Computed values

Ni$_{5}$AlSe$_{2}$, nanosheet; DFT (LDA); N(E) within ~0.4 eV of E$_{F}$: 0.526 states/eV per atom
(0001)-oriented Pt$_{2}$NiCu$_{9}$ surface (P$\bar{3}$m1, #164), 18.8 Å slab; r²SCAN+rVV10; N(E) within ~0.2 eV of E$_{F}$: 0.436 states/eV per atom
MnNiN$_{2}$ (I$\bar{4}$2d, #122), Cu-on-Ni substitution (CuNi), 1 in every 8 substituted; DFT (PBEsol); energy of substitution: 0.69 eV
AuCu$_{5}$AgIn$_{2}$ (Cm, #8); DFT (r2SCAN); mean atomic volume: 14.9 Å^3/atom
CaCu3Ge4O12 (Im-3); PBEsol+U; maximum site-projected spin moment: 0.687 μB; vs observed: ordered moment 1.1 μB (polycrystal, for Cu, 5 K, SQUID saturation magnetization per Cu)
(110)-oriented Pb$_{2}$SeTe surface (P2/m, #10), 7.7 Å slab; hybrid DFT (HSE06); conduction band minimum below the vacuum level: 3.89 eV
Co$_{2}$PtNi$_{2}$ (C2/m, #12); HSEsol; theoretical E$_{g}$: 0.00 eV
Nb2Co3Cu (Ama2), (010) surface, 4.1 Å film; hybrid DFT (HSE06); theoretical E$_{g}$: 0.00 eV
Al$_{6}$As$_{5}$Sb (R3, #146), neutral Sb self-interstitial (Sb$_\text{i}$), cell size N$_{atoms}$ = 48; optB86b-vdW (remark: doubtful: the moment doesn't fit the electron count, so bands are partly filled on this k-mesh); total spin moment per cell: 0.794 μB; maximum site-projected spin moment: 0.125 μB
(110)-oriented La$_{2}$OSe$_{2}$ surface (Cmc2$_{1}$, #36), 4.0 Å slab; hybrid DFT (HSE06) (remark: doubtful: it includes the strain energy of another functional's geometry); E$_{surf}$: 0.62 J m-2
(11$\bar{2}$0)-oriented LaZn$_{2}$As$_{2}$ surface (P$\bar{3}$m1, #164), 8.5 Å slab; DFT (r2SCAN); E$_{surf}$: 0.80 J m-2
Ca$_{8}$As$_{5}$S (I$\bar{4}$, #82), neutral vacant Ca site (VCa) (site 1 of 2), 28-site supercell, all Δμ = 0 relative to the elemental phases; PET-MAD-S 1.6 (machine-learned potential); ΔE$_{f}$: 3.36 eV
ScNi$_{2}$Si (P6$_{3}$/mmc, #194), neutral Ni-on-Si antisite defect (NiSi), 32-site supercell, all Δμ = 0 relative to the elemental phases; BEEF-vdW (remark: doubtful: it includes the strain energy of another functional's geometry); ΔE$_{f}$: 2.00 eV
PrCoGe$_{3}$ (I4mm, #107); PBEsol+SOC; net spin moment: 0.40 μB/atom
Ca2Sn2AsP, (110) film, about 12 Å thick, with Y for the outermost Ca; HISS+SOC; theoretical E$_{g}$: 0.00 eV
CdHg3Te4 (I-42m); hybrid DFT (HSE06); theoretical E$_{g}$: 0.29 eV